First-principles data

Task: estimate the r2SCAN result for cubic Laves phase LuCo2 (space group Fd-3m).
Answer: volume 14.6 Å³/atom
In experiments on it, the volume is 15.06 Å³/atom (diffraction).